DFT results

Q: What does revPBE give for tetragonal copper zinc tin sulfide (space group I-4, tetragonal)?
A: The volume is 21 Å³/atom.
Experimentally, Cu2ZnSnS4 (I-4) has a volume of 20.02 Å³/atom (293 K, diffraction).

Q: What does PBEsol give for KGeI3 (space group R3m)?
A: The volume is 40 Å³/atom.

Q: What does PBE+SOC give for orthorhombic CsCdI2Br (space group Pmm2, orthorhombic)?
A: The volume is 40 Å³/atom.

Task: estimate the LDA result for rhombohedral ordered AlAs0.5P0.5 (space group R3m, rhombohedral).
Answer: volume 21 Å³/atom

Q: What does rev-vdW-DF2 give for rhombohedral rhenium ditelluride (space group R3m, rhombohedral)?
A: The volume is 26 Å³/atom.

Task: estimate the PET-OMat-S (machine-learned potential) result for rhombohedral Hf3Sn3N8 (space group R-3m, rhombohedral).
Answer: volume 14 Å³/atom

Q: What does WC give for cubic Laves phase SrIr2?
A: The volume is 19 Å³/atom.

Task: estimate the MACE-MPA-0 (machine-learned potential) result for monoclinic LaLuTa2O8 (space group P2, monoclinic).
Answer: volume 13 Å³/atom

Task: estimate the r²SCAN result for PdAuBi8 (space group C222).
Answer: volume 29 Å³/atom

Task: estimate the PBEsol result for hexagonal InAlGe (space group P63/mmc, hexagonal).
Answer: volume 22 Å³/atom

Q: What does PBEsol give for monoclinic CSi7 (space group Cm, monoclinic)?
A: The volume is 17 Å³/atom.

Task: estimate the PET-OMAD-S (machine-learned potential) result for Ge3Si5 (space group P3m1).
Answer: volume 21 Å³/atom